Computed values

formula; symmetry; system; theory; result; experimental value
Al6Au3Co; P3m1; -; r2SCAN+rVV10; density of states within about 0.4 eV of the Fermi level 0.219 states/eV per atom; -
InSeO3F; P-1; (010) facet, 12.4 Å slab; PBEsol; surface energy 0.43 J/m²; -
Cu2MgSiS4; Pmn21; Ir_Mg defect, 1-in-4 replacement; HSE06; "calculated widest gap near the Fermi level 1.094 eV; calculated gap between filled and empty levels 1.094 eV; net spin moment of the cell 1 μB; largest spin moment on one atom 0.567 μB"; undoped Cu2MgSiS4 (Pmn21): optical gap 3.2 eV (at an unstated temperature, by diffuse reflectance)
AsTe2; C2/m; -; r2SCAN+D3(BJ); calculated smallest direct gap 0.695 eV; -
MoW2SnS8; Pmm2; -; r2SCAN+D3(BJ); "lattice constant a 3.249 Å; lattice constant b 12.22 Å; lattice constant c 5.821 Å"; -
Y4ZnAl3; P4/mmm; -; SG4; formation energy -0.42 eV per atom; -
OsTaSb; F-43m; (110) facet, 13.1 Å slab; HSEsol; ionization potential 4.46 eV; -
In3Ga3S2Te4; Cm; -; HSE06+D3; volume 31.2 Å³ per atom; -
Y4AgZn; P4/mmm; -; HISS; calculated band gap 0.00 eV; -
BiSbGa2O6; Cm; -; PBEsol; mean electron effective mass 0.40 electron masses; -
Al2In3P5; Cm; V_Al^× defect (site 1 of 2), 30-atom cell, chemical potentials of the pure elements; PBEsol; formation energy 3.90 eV; -
Pb8SeSTe6; P-1; -; LDA; formation energy -0.40 eV per atom; -
CuAu3; R-3m; (10-10) facet, 8.2 Å slab; PBEsol; work function 5.15 eV; -
PdNbZr2; P4/mmm; (110) facet, 7.1 Å slab; PBEsol; surface energy 2.05 J/m²; -
Al5Ag; P3m1; B_i^× defect, supercell size: 48 atoms, chemical potential limit: Al-rich; r2SCAN; formation energy 1.05 eV; -
WUC2; Pnma; Re_W defect, Re doping level: 12.5%; r2SCAN; "lattice constant a 5.624 Å; lattice constant b 3.212 Å; lattice constant c 11.03 Å; mean distance from the doped site to its 5 nearest neighbours 2.151 Å; change in volume per atom -0.379 %"; -